Simulation summary

| formula | symmetry | measured | method | remark | result |
|---|---|---|---|---|---|
| CCd$_{3}$NSc$_{3}$ | No. 156 | - | r2SCAN+rVV10, with faces that a learned potential relaxed and DFT didn't | - | 5 nm particle formation energy from slabs optimized with a machine learning potential rather than DFT -0.669 eV atom⁻¹ |
| BaGePd$_{2}$ | No. 194 | - | r²SCAN | - | cell volume per atom 23.5 Å³/atom |
| HoFeO3 | Pnma | band gap = 2.07 eV (orthorhombic GdFeO3-type perovskite, powder, 300 K, UV-Vis-NIR absorption) | r²SCAN | 4f levels left out | calculated smallest direct gap 1.64 eV |
| Na$_{2}$O$_{3}$Sn$_{2}$ | No. 5 | - | r²SCAN | - | ΔE$_{f}$ -1.53 eV atom⁻¹ |
| Be$_{2}$CaGe$_{2}$ | No. 139 | Be2CaGe2 (P4/nmm): volume = 16.03 Å³/atom (diffraction) | r2SCAN+rVV10 | - | cell volume per atom 15.9 Å³/atom |
| RbTlSb2Te4 | R-3m | - | r2SCAN+rVV10 | without LO-TO splitting | highest Γ-point phonon frequency 164 cm-1 |
| Pd$_{2}$RhTh | No. 131 | - | r²SCAN | - | crystallographic density D$_{x}$ 12.68 g/cc; energy relative to competing phases 21 meV/atom; cohesive energy of the solid 5.80 eV atom⁻¹; D(E$_{F}$) 0.50 per eV per atom |
| AlBNa$_{2}$S$_{4}$ | No. 15 | - | r2SCAN+rVV10 | - | ΔE$_{f}$ -1.13 eV atom⁻¹ |